| compound | space group | method | result | experiment |
|---|---|---|---|---|
| AsInSeZn (11-20) | R3m | r²SCAN+rVV10 | ionization potential 5.41 eV | - |
| ordered Cd₀.₂Zn₀.₈Se | I-4m2 | HSE | calculated band gap 2.11 eV | Cd0.2Zn0.8Se (alloy, zincblende, F-43m): band gap 2.37 eV (film, 300 K, spectroscopic ellipsometry) |
| GaNaTe₂ | I4/mcm | AMSET without the carriers' screening of phonons (r²SCAN's bands fitted to HSE06's, with spin-orbit coupling) | share of polar phonons in the pure crystal's scattering of electrons at 600 K 100 %; ratio of the best axis's peak power factor with electrons at 600 K by AMSET to the worst axis's at that doping 1.3; peak power factor with electrons at 600 K by AMSET along the best axis 4.8 μW/(cm K²); conductivity with 10¹⁹ electrons per cm³ at 600 K by AMSET 78 S/cm; mobility with 10¹⁹ electrons per cm³ at 600 K by AMSET 49 cm²/(V s) | - |
| Mg₂N₃Nb | P2₁/c | r²SCAN | volume 10.5 Å³ per atom | - |
| Al2CTe | I-42d | r²SCAN | lattice thermal conductivity in its best direction at 300 K by the Boltzmann equation in r2SCAN 22.65 W/(m K) | - |
| La₂Th₃ | R-3m | r²SCAN+rVV10 | volume 32.8 Å³ per atom | - |
| AuIn₄Ir | P4/mmm | r²SCAN | bulk modulus 97 GPa | - |
| BiSmTe₃ (0001) | R3m | r²SCAN+D4 | surface energy 0.14 J/m² | - |